DFT results

Compound	Space group	Case	experiment	Functional	Remark	Result
antiperovskite Co4N	-	-	-	PBEsol	-	N(E) within ~0.2 eV of E_F 1.340 states/eV per atom; spin polarization ratio near the Fermi energy -78.38 %; Voigt–Reuss–Hill shear modulus 111.5 GPa; modulus of elasticity (Hill average) 291.6 GPa; second-order elastic constant C11 462.0 GPa; second-order elastic constant C12 148.4 GPa
WMoTe4 (tungsten molybdenum telluride)	P-6m2, hexagonal	-	-	r2SCAN+rVV10	-	second-order elastic constant C33 43.93 GPa; second-order elastic constant C44 18.65 GPa; VRH Poisson's ratio 0.191
wurtzite SiGe	P63mc	+3.6% biaxial strain in the (0001) plane, other dimensions held	Si0.5Ge0.5 (diamond-type random alloy, Fd-3m): highest zone-centre phonon = 490 cm⁻¹ (film, 300 K, Raman scattering)	Tersoff (force field)	without LO-TO splitting	highest Γ-point phonon frequency 418 cm^-1
Pt2CuAl intermetallic	P4/mmm, tetragonal	-	-	PBEsol	doubtful: it includes the strain energy of another functional's geometry	formation energy per atom -0.69 eV/atom
K2NiP2O7	P21212, orthorhombic	-	-	r²SCAN	-	max. atomic spin moment m_s 1.700 Bohr magnetons
Cd2Ge2N3Cl3	R3	-	-	PET-OMAD-S (machine-learned potential)	-	formation energy per atom -0.25 eV/atom
TiSi (titanium silicide)	Cmmm, orthorhombic	-	-	PBE	-	N(E) within ~0.2 eV of E_F 0.568 states/eV per atom; ⟨v_F⟩ 4.683 10⁵ m/s
YGa2AlO6	R3	-	-	SevenNet-l3i5 (machine-learned potential)	-	wavenumber of the lowest-lying optical phonon at the Brillouin zone centre (negative if imaginary) 152.2 cm^-1